We ran DFT (PBE) on GeSi₂O₆ (space group #24) and found that its formation energy is -2.38 eV atom⁻¹.
When CsC (space group #62) is calculated with HSE06 hybrid DFT, the theoretical VBM–CBM gap is 4.27 eV.
When CaMg₂Ir₄Ge₂ (space group #139) is calculated with r2SCAN meta-GGA, the shear modulus μ is 65 GPa and the elastic modulus (E) is 168 GPa.
When LaY₂Pd (space group #62) is calculated with DFT (PBE), the average volume per atom is 29.5 A^3/atom.
We ran r2SCAN+rVV10 on Co2P (space group Amm2) and found that its largest atomic magnetic moment is 1.48 Bohr magnetons and its unsigned degree of spin polarisation at E_F is 0.0 %.
When Cu₂Cr₃SbS₈ (space group #166) is calculated with r2SCAN meta-GGA, the net spin moment is 0.00 Bohr magnetons per atom.
When K2AgRhF6 (space group Cc) (element: K, temperature: 600, vacancies: 2) is calculated with PET-MAD, by classical dynamics, the base-10 logarithm of the potassium tracer diffusivity D* (or its upper bound) at 600 K and 2% vacancies on the K sublattice, by MD using a universal MLIP is -6.54 cm²/s, the log₁₀ K-ion conductivity (or upper bound) at 600 K with 2% K vacancies from MD with a universal interatomic potential is -1.78 S/cm and the activation energy of potassium self-diffusion with 2% vacancies on the potassium sublattice from molecular dynamics with a universal machine-learning interatomic potential is 0.28 eV.
We ran HSEsol on MgCuAs (space group #62) and found that its theoretical VBM–CBM gap is 0.18 eV.
When Cs₂KTiF₆ (space group #225) is calculated with r2SCAN meta-GGA (remark: the magnetic order is undecided), the net spin moment is 0.10 Bohr magnetons per atom.
We ran r2SCAN meta-GGA on NbB₂ (space group #166) and found that its ρ_calc is 6.42 g cm⁻³, its energy above the lowest-energy combination of other phases is 71 meV per atom, its energy of cohesion is 6.95 eV atom⁻¹ and its density of states at the Fermi level is 0.11 per eV per atom. Experimentally, NbB2 (hexagonal, P6/mmm) has a density of 7000 kg/m³ and a cohesive energy of 7.05 eV per atom (atomization energy from thermochemical data at 298 K).
When Na₃VO₄·3H₂O (space group #146) is calculated with r2SCAN meta-GGA, the ρ_calc is 2.49 g cm⁻³, the energy above the lowest-energy combination of other phases is -20 meV per atom and the energy of cohesion is 4.13 eV atom⁻¹.
When RbRh₂NbO₆ (space group #182) is calculated with r2SCAN+rVV10, the average volume per atom is 15.9 A^3/atom.
When LiFe₄RuO₈ (space group #12) is calculated with r2SCAN+U, the formation energy is -1.66 eV atom⁻¹.
We ran r2SCAN+D4 on hexagonal Ge2Sb2Te5 (space group P-3m1) and found that its ρ_calc is 6.31 g cm⁻³. As measured, it has a density of 6.35 g/cm³ (trigonal, single crystal, X-ray density).
When LiBO₂ (space group #92) is calculated with HSE06 hybrid DFT, the theoretical direct gap E_g^dir is 9.64 eV, the ρ_calc is 2.86 g cm⁻³ and the energy above the lowest-energy combination of other phases is 19 meV per atom. As measured, LiBO2 (P21/c) has an optical gap of 7.56 eV (vacuum-UV transmission cutoff). As measured, LiBO2 (phase not stated) has a density of 2.18 g/cm³ (298 K, monoclinic).
We ran DFT (PBE) on LiMnCrCl₆ (space group #146) and found that its formation energy is -1.28 eV atom⁻¹.
When NiAs-type ZrTe is calculated with r2SCAN+D4, the formation energy is -0.98 eV atom⁻¹.
When Mn₂CrGe₂N₅ (space group #4) is calculated with r2SCAN+rVV10, the average volume per atom is 11.5 A^3/atom.
We ran r2SCAN meta-GGA on TiMn₄ZnGa₂ (space group #141) and found that its net spin moment is 1.46 Bohr magnetons per atom.
When NaFe₃H₆ (space group #12) is calculated with r2SCAN meta-GGA, the ρ_calc is 3.46 g cm⁻³, the energy above the lowest-energy combination of other phases is 77 meV per atom, the energy of cohesion is 2.91 eV atom⁻¹ and the density of states at the Fermi level is 0.21 per eV per atom.
We ran r2SCAN meta-GGA on NaYHg4O4 (space group C2/c) and found that its formation energy is -1.40 eV atom⁻¹.
We ran r2SCAN meta-GGA on Mn₅Co₂Ga (space group #31) and found that its average volume per atom is 13.0 A^3/atom.
When KInS₂ (space group #122) is calculated with DFT (PBE), the formation energy is -0.93 eV atom⁻¹.
When MnF₃ (space group #182) is calculated with r2SCAN meta-GGA, the ρ_calc is 4.00 g cm⁻³, the energy above the lowest-energy combination of other phases is 29 meV per atom, the energy of cohesion is 4.28 eV atom⁻¹ and the density of states at the Fermi level is 0.08 per eV per atom. Measurements on MnF3 (C2/c) find a cohesive energy of 4.12 eV per atom (heats of formation). Measurements on MnF3 (triclinic, distorted rhombohedral, P-1) find a density of 3.66 g/cm³ (powder, X-ray diffraction).
When hexagonal V₅Si₃ is calculated with DFT (PBE), the formation energy is -0.53 eV atom⁻¹. When V5Si3 (I4/mcm) is measured, the formation enthalpy is -400 kJ/mol (298 K).
When FeF₃ (space group #182) (transition: Néel) is calculated with r2SCAN+U fit to orders, mean field, the mean-field T_N from exchange constants fitted to magnetic orderings is 458 K.
We ran r2SCAN meta-GGA on SrBiF₇ (space group #15) and found that its net spin moment is 0.00 Bohr magnetons per atom.
When IrP₂ (space group #14) (element: Ir) is calculated with PBEsol+U+V, the mean linear-response U is 5.09 eV, the mean linear-response V (metal–ligand) is 0.41 eV and the d-orbital contribution to the valence band maximum from PBEsol+U+V is 9 %.
We ran DFT (PBE) on Ti₂Nb₃ (space group #139) and found that its ρ_calc is 7.01 g cm⁻³, its energy above the lowest-energy combination of other phases is 41 meV per atom, its energy of cohesion is 6.26 eV atom⁻¹ and its density of states at the Fermi level is 1.81 per eV per atom.
We ran r2SCAN+U on LaMnO₃ (space group #74) and found that its average volume per atom is 12.1 A^3/atom. Experimentally, LaMnO3 (Pnma) has a volume of 12.24 Å³/atom (298 K, diffraction).
We ran HSE06 hybrid DFT on Mg₄Mn₂As₂Te₃ (space group #166) and found that its theoretical VBM–CBM gap is 1.60 eV.
When CoNi5Rh (space group Cm) is calculated with r2SCAN meta-GGA, the net spin moment is 0.94 Bohr magnetons per atom.